VWCN (P3m1) by DFT (r2SCAN) (remark: doubtful) => resistivity ρ at 300 K 25.3 uOhm cm
chalcopyrite silver aluminium sulfide by rSCAN => average volume per atom 21.1 Å³/atom; vs lab value: volume 20.80 Å³/atom (diffraction)
MgCd3SeTe3 (No. 25) by PET-MAD-S 1.6 (machine-learned potential) => average volume per atom 33.0 Å³/atom
Ta4SbC2As (P-6m2) by MACE-MPA-0 (machine-learned potential) => lowest Γ-point phonon frequency excluding acoustic modes (imaginary reported as negative) 51.13 1/cm
Cd2Hg2Se3Te (No. 6) by DFT-PBEsol => calculated band gap Eg 0.00 eV
rhombohedral antimony (No. 166) by DFT-PBEsol => electronic DOS in a window of about ±0.2 eV centered on the Fermi energy 0.069 states/eV per atom
Ti2CdC MAX phase by DFT (r2SCAN) => resistivity ρ at 300 K 16.1 uOhm cm
LaPdSb (No. 216) by hybrid DFT (HSE06) => average volume per atom 26.3 Å³/atom
Co4Al3Ge (No. 47) by rVV10 => total magnetic moment per atom 0.19 μB per atom
SrPt2Cd3 (No. 191) by BEEF-vdW => electronic DOS in a window of about ±0.2 eV centered on the Fermi energy 0.410 states/eV per atom, Hill-averaged shear modulus GH 26.47 GPa, E_VRH 70.12 GPa, single-crystal elastic constant C11 85.04 GPa, single-crystal elastic constant C12 41.31 GPa, single-crystal elastic constant C13 59.76 GPa
AgIrS2 (P-3m1) by r²SCAN+D3(BJ)-ATM => calculated smallest valence-to-conduction band gap at the same k-point 0.949 eV
Cs4Na4Po3Te (I4mm) by PET-MAD-S 1.6 (machine-learned potential) => Hill-averaged shear modulus GH 7.14 GPa, E_VRH 18.27 GPa, maximum phonon frequency at Γ (simulation cell) 177.7 1/cm, mixing enthalpy with respect to P4/nmm CsNaPo and P4/nmm CsNaTe -0.381 meV atom⁻¹, Voigt-Reuss-Hill Poisson ratio ν_VRH 0.280, longitudinal sound velocity vl (polycrystalline) 2.265 km/s
YCo2P2 (No. 69) by DFT (r2SCAN) => lattice parameter a 5.423 Å, unit-cell parameter b 5.425 Å, c 9.350 Å, volumetric mass density 6.490 g cm⁻³, mean distance to the closest neighbouring atom 2.373 Å, average bond length from Co to its 4 closest atoms 2.224 Å
rock-salt ZrO (Fm-3m) by PET-OMat-S (machine-learned potential) => average volume per atom 12.2 Å³/atom; vs lab value: volume 12.33 Å³/atom (diffraction)
Hf2ZrRuN4 (No. 187) by DFT-PBEsol (remark: without LO-TO splitting) => maximum zone-center phonon frequency (no LO-TO splitting) 636 1/cm
KSnSb (No. 160) by SCAN (remark: doubtful: it includes the strain energy of another functional's geometry) => enthalpy of formation -0.38 eV per atom
3R-molybdenum diselenide, -2.4% uniaxial strain along [0001], other dimensions held by HSE06+D3(BJ) => calculated band gap Eg 1.25 eV; vs lab value: MoSe2 (3-layer polytype, R3m): optical gap 1.4 eV (nanostructure, 2 layers, 4 K, photoluminescence)
TaW5 (No. 65), -2.4% uniaxial strain along [001] by hybrid DFT (HSE06) => electronic DOS in a window of about ±0.2 eV centered on the Fermi energy 0.258 states/eV per atom, energy relative to the unstrained structure 11.21 meV atom⁻¹, uniaxial stress (tension positive) -9.361 GPa
Hg3Zn4Se7 (No. 119) by DFT-PBEsol => average volume per atom 25.1 Å³/atom
ZrOHI (No. 166), at 4 GPa by HSE06+D3(BJ) (remark: without LO-TO splitting) => maximum zone-center phonon frequency (no LO-TO splitting) 1381 1/cm
HfSnSe4 (No. 8) by PET-OMat-S+D3(BJ) (machine-learned potential) => maximum phonon frequency at Γ (simulation cell) 258.1 1/cm
ordered Hg0.8Cd0.2S (No. 160) by PET-MAD-S 1.6 (machine-learned potential) => Hill-averaged shear modulus GH 12.16 GPa, E_VRH 33.99 GPa, single-crystal elastic constant C11 77.09 GPa, single-crystal elastic constant C12 46.98 GPa, single-crystal elastic constant C13 41.74 GPa, single-crystal elastic constant C33 80.90 GPa
Pb3SnS4 (No. 12), +1.5% biaxial strain in the (001) plane by DFT (r2SCAN) => lattice parameter a 14.13 Å, unit-cell parameter b 4.260 Å, c 7.181 Å, volumetric mass density 6.766 g cm⁻³, mean distance to the closest neighbouring atom 2.950 Å, minimum first-shell distance around Pb 2.964 Å
Lu2NBi (No. 129) by WC => calculated band gap Eg 0.00 eV
Zr5Cr (No. 65) by DFT (LDA) (remark: doubtful: it includes the strain energy of another functional's geometry) => enthalpy of formation 0.21 eV per atom
Ti2Cu5Pd (No. 139) by PET-OMat-S (machine-learned potential) => enthalpy of formation -0.01 eV per atom
Ga3NSbAs (No. 9) by vdW-DF3-opt1 => electronic DOS in a window of about ±0.4 eV centered on the Fermi energy 0.096 states/eV per atom
Cd3Pb2STe4 (No. 160), on the lattice of Cd3Hg2STe4 by DFT (r2SCAN) => calculated band gap Eg 0.74 eV
In2Ga3As3Bi2 (R3m) by r²SCAN+SOC => average volume per atom 28.7 Å³/atom
Si3C (No. 115), -0.8% biaxial strain in the (001) plane by PET-OMat-S (machine-learned potential) => average volume per atom 14.8 Å³/atom
TaMo6 (No. 166), +2% biaxial strain in the (0001) plane by DFT (r2SCAN) => lattice parameter a 4.572 Å, c 18.86 Å, volumetric mass density 11.04 g cm⁻³, mean distance to the closest neighbouring atom 2.672 Å, minimum first-shell distance around Ta 2.722 Å, maximum first-shell bond length around tantalum 2.797 Å
Na2NbO3F (No. 107) by r²SCAN+D3(BJ)-ATM => directionally averaged hole effective mass (harmonic mean) 1.611 m0